Simulation summary

compound; space group; case; method; remark; result; expt.
Th2SbN2; I4/mmm, no. 139; -1% biaxial strain in the (001) plane; r2SCAN+SOC; -; "density of states within about 0.2 eV of the Fermi energy 0.190 states/eV per atom; ΔE vs. the undeformed cell 2.806 meV atom⁻¹; average in-plane stress (tensile positive) -2.013 GPa"; -
Sr2ZrRuO6; I4/m, no. 87; at 4.5 GPa; r2SCAN; -; total magnetic moment per atom 0.20 μB per atom; -
cubic FeS2; -; -; vdW-DF; -; "Voigt–Reuss–Hill shear modulus 117.8 GPa; Hill Young's modulus E_H 272.8 GPa; c11 342.2 GPa; c12 28.01 GPa; c44 97.11 GPa"; shear modulus = 125.7 GPa (pyrite, single crystal, 298 K), Young's modulus = 299.9 GPa (pyrite), C11 = 381.8 GPa (cubic, single crystal), C12 = 31 GPa (single crystal, 300 K), C44 = 104 GPa (pyrite, single crystal)
Co3Pt2Pd2; I4/mmm, no. 139; -; PET-OMat-S (machine-learned potential); -; "c44 90.16 GPa; Poisson's ratio (Voigt–Reuss–Hill average) 0.327; polycrystalline longitudinal sound velocity 4.628 km/s; transverse wave speed c_T in a polycrystalline solid 2.346 km/s; elastic Debye temperature θ_D 328.2 K"; -
PtPdSi2; Pmn2_1, no. 31; -3% biaxial strain in the (001) plane; PET-OMat-S (machine-learned potential); -; "ΔE vs. the undeformed cell 20.02 meV atom⁻¹; average in-plane stress (tensile positive) -6.945 GPa"; -
SrAlSiH; P3m1; on the lattice of SrAlGeH; PET-OMAD-S (machine-learned potential); -; "Voigt–Reuss–Hill shear modulus 38.59 GPa; Hill Young's modulus E_H 91.47 GPa; c11 129.5 GPa; c12 37.13 GPa; c13 21.74 GPa; c33 56.27 GPa"; -
ordered W0.5Mo0.5S2; -; two-dimensional (2D) nanosheet, +1% uniaxial strain in its plane, at right angles to a shortest lattice vector; PBE; -; ionization energy 5.83 eV; -
YBr; P-3m1, no. 164; -; vdW-DF-cx; -; V/N 29.5 Å^3/atom; -
NbReS4; -; two-dimensional (2D) nanosheet; PBE; -; ionization energy 5.71 eV; -
Ba2SrZr3O9; Cmmm, no. 65; -; PBEsol; -; formation energy -3.37 eV atom⁻¹; -
ordered InTe0.25Se0.25S0.5; P3m1, no. 156; -; PET-OMAD-S+D3(BJ) (machine-learned potential); -; c44 13.04 GPa; -
K2CuSbCl6; Fm-3m, no. 225; -; HSE03; -; calculated energy gap 1.41 eV; -
PbCdPF; P4/nmm, no. 129; -; r2SCAN+rVV10+SOC; -; calculated lowest direct band-gap energy E_dir 1.149 eV; -
KMgScN2; P-4m2, no. 115; -; PBEsol; -; "c13 9.78 GPa; c33 68.70 GPa; c44 4.03 GPa; Poisson's ratio (Voigt–Reuss–Hill average) 0.300"; -
ordered Al0.25Ga0.75Sb0.75As0.25; Cm, no. 8; -; r2SCAN+D3(BJ)+SOC; doubtful: it includes the strain energy of another functional's geometry; formation energy -0.26 eV atom⁻¹; -
Sc2Ru3Cu3C2; Pmmm, no. 47; -; PET-MAD-S 1.6 (machine-learned potential); -; wavenumber of the lowest-lying optical phonon at the Brillouin zone centre (negative if imaginary) 62.54 cm⁻¹; -
LiScFe2O4; P4/mmm, no. 123; -; PBE; -; total magnetic moment per atom 0.70 μB per atom; -
MoS2; -; two-dimensional (2D) nanosheet, +0.75% uniaxial strain along a shortest lattice vector; PET-OMat-S (machine-learned potential); -; wavenumber of the lowest-lying optical phonon at the Brillouin zone centre (negative if imaginary) 272.8 cm⁻¹; -
ordered Sn0.125Si0.375Ge0.5; P3m1, no. 156; -; PBE; -; formation energy 0.07 eV atom⁻¹; -
C49 TiSi2; Cmcm, no. 63; -3% uniaxial strain along [010]; PBE; -; V/N 14.1 Å^3/atom; unstrained TiSi2 (Fddd): volume = 14.14 Å³/atom (diffraction)
In2AlN3; Immm, no. 71; -; r2SCAN; -; "crystal density 7.345 g/cm³; mean NN distance 2.166 Å; lattice parameter a 3.133 Å; length of lattice vector b 4.523 Å; unit-cell edge length c 9.528 Å; avg. NN distance at the In site (6 neighbors) 2.287 Å"; -
Au2SbAsO8; C2, no. 5; -; HSEsol; -; calculated lowest direct band-gap energy E_dir 3.504 eV; -
Re3O4; R-3m, no. 166; at 3 GPa; PBEsol; -; V/N 10.2 Å^3/atom; -
ScGa5N6; Cm; -; PBE; -; V/N 12.2 Å^3/atom; -